First-principles data

Fe<sub>8</sub>Si (I4/mmm, #139), spin-restricted / PBEsol / a 7.261 angstrom / unit-cell edge length c 3.429 angstrom / D<sub>calc</sub> 8.723 g/cm^3 / avg. NN distance r<sub>NN</sub> 2.343 angstrom
InPt<sub>2</sub>U (I4/mmm, #139), biaxial ε<sub>∥</sub> = +1%, (001) plane / HSE06 / DOS near E<sub>F</sub> (about ±0.4 eV) 0.525 states/eV per atom / maximum site-projected spin moment 1.934 μB
Hf2Cu2GeSiAs2 (P-4m2) / r²SCAN / a 3.654 angstrom / unit-cell edge length c 9.651 angstrom / D<sub>calc</sub> 9.469 g/cm^3 / avg. NN distance r<sub>NN</sub> 2.590 angstrom
SnCaTe<sub>2</sub> (P4/mmm, #123) / PET-MAD-S 1.6 (machine-learned potential) (remark: without LO-TO splitting) / highest-frequency Γ mode without LO–TO splitting 164 cm^-1
MnIr (P4/mmm, #123) / BEEF-vdW / DOS near E<sub>F</sub> (about ±0.4 eV) 1.097 states/eV per atom / maximum site-projected spin moment 2.579 μB
TaP (I4<sub>1</sub>md, #109), +1% [001] uniaxial strain / WC / computed E<sub>g</sub> 0.00 eV; vs measured: unstrained TaP (I41md): band gap 0 eV (metallic, no gap)
CaBa<sub>3</sub>Te<sub>2</sub>Se<sub>2</sub> (Pm, #6) / PET-MAD-S 1.6 (machine-learned potential) / volume per atom 37.2 Å3/atom
Sr3B2O6 (R-3c) / MS1 / computed E<sub>g</sub> 5.06 eV
Ga3Y4BN8 (P3m1) / r²SCAN / computed E<sub>g</sub> 0.60 eV
Ga<sub>4</sub>AgPdTi<sub>2</sub> (Amm2, #38) / r²SCAN / DOS near E<sub>F</sub> (about ±0.2 eV) 0.636 states/eV per atom
Al<sub>5</sub>NiMoTi (Pmm2, #25) / PET-OMat-S (machine-learned potential) / volume per atom 14.8 Å3/atom
FeRh2Ga (P4/mmm) / WC / orbital contribution to the magnetic moment of the most magnetic element 0.058 μB
AlRh<sub>2</sub>W (P4/mmm, #123) / PBEsol / volume per atom 13.9 Å3/atom
MgMnSi (P4/nmm), -1.2% uniaxial strain along [001] / PET-OMat-S (machine-learned potential) / volume per atom 15.4 Å3/atom
C10H10Au2Cl2N2Se2 (P-1) / HSE06+D3 / volume per atom 14.1 Å3/atom
Pt3IrGe4 (C2/m) / MACE-MPA-0 (machine-learned potential) / lowest Γ-point phonon frequency excluding acoustic modes (imaginary reported as negative) 11.32 cm^-1
NbOBrI2 (C2/m), +0.5% biaxial strain in the (010) plane / rev-vdW-DF2 / average electron effective mass 2.23 m_e
Ta<sub>4</sub>N<sub>5</sub> (I4/m, #87), -3% [100] uniaxial strain / r²SCAN / computed E<sub>g</sub> 0.00 eV
Bi<sub>2</sub>Ga<sub>2</sub>Au<sub>5</sub>Ag (P3m1, #156) / PET-OMat-S (machine-learned potential) / volume per atom 23.5 Å3/atom
Ni<sub>7</sub>Co (Fm-3m, #225), (001) in-plane biaxial strain of -1.5%, no out-of-plane cell relaxation / PBEsol / DOS near E<sub>F</sub> (about ±0.2 eV) 1.514 states/eV per atom / DOS spin polarization near E<sub>F</sub> -80.05 % / maximum site-projected spin moment 1.650 μB / total energy per atom referenced to zero strain 7.974 meV per atom / average in-plane stress (tensile positive) -8.301 GPa
AlVHf<sub>2</sub> (P4/mmm, #123) / r²SCAN (remark: doubtful: the cells may be in different spin or electronic states, so their differences needn't come from the stated change) / reflectance R at λ = 589 nm 50.93 % / real part of the complex refractive index at 589 nm 4.199 / imaginary refractive index (589 nm) 2.683 / real part of the complex refractive index at 193 nm 1.252 / imaginary refractive index (193 nm) 1.992
HgNa<sub>2</sub>Br<sub>4</sub> (Cmmm, #65) / LDA (remark: doubtful: it includes the strain energy of another functional's geometry) / formation energy from the elements -1.34 eV atom⁻¹
C<sub>6</sub>Cl<sub>4</sub>O<sub>2</sub> (P2<sub>1</sub>/c, #14), biaxial ε<sub>∥</sub> = +0.75%, (001) plane / HSE06+D3 (remark: doubtful) / hole eff. mass (directional harmonic avg.) 2.603 m_e
VPO<sub>5</sub> (P4<sub>2</sub>/mbc, #135), +1% [001] uniaxial strain / r²SCAN (remark: without LO-TO splitting) / highest-frequency Γ mode without LO–TO splitting 1207 cm^-1